* TlSbS2 (space group No. 8): r²SCAN+rVV10 cell volume per atom 25.5 Å3/atom [experimental value: TlSbS2 (P-1): volume = 26.66 Å³/atom (diffraction)]
* UBeB12 (space group F-43m): r2SCAN cell volume per atom 7.5 Å3/atom
* Ti2O3F (space group P4/mmm): r2SCAN cell volume per atom 10.5 Å3/atom
* NaN3 (space group No. 140): PBEsol cell volume per atom 12.5 Å3/atom
* AgTcO3 (space group Pm-3m): r2SCAN cell volume per atom 11.4 Å3/atom
* BrCl (space group No. 144): HSE06+D3 cell volume per atom 30.4 Å3/atom
* Mg7Pt8Zn2Ge8 (space group No. 160): r2SCAN cell volume per atom 17.9 Å3/atom
* MgPtSn (space group No. 166): r2SCAN cell volume per atom 21.1 Å3/atom
* LiAgV2O6 (space group No. 146): r²SCAN+D4 cell volume per atom 10.4 Å3/atom
* AcBiTe (space group No. 139): optB86b-vdW cell volume per atom 34.8 Å3/atom
* Zn2H3(BF4) (space group No. 5): HSE06+D3 cell volume per atom 12.4 Å3/atom
* PdBi2 (space group I4/mmm): r²SCAN+rVV10 cell volume per atom 24.6 Å3/atom [experimental value: volume = 24.46 Å³/atom (diffraction)]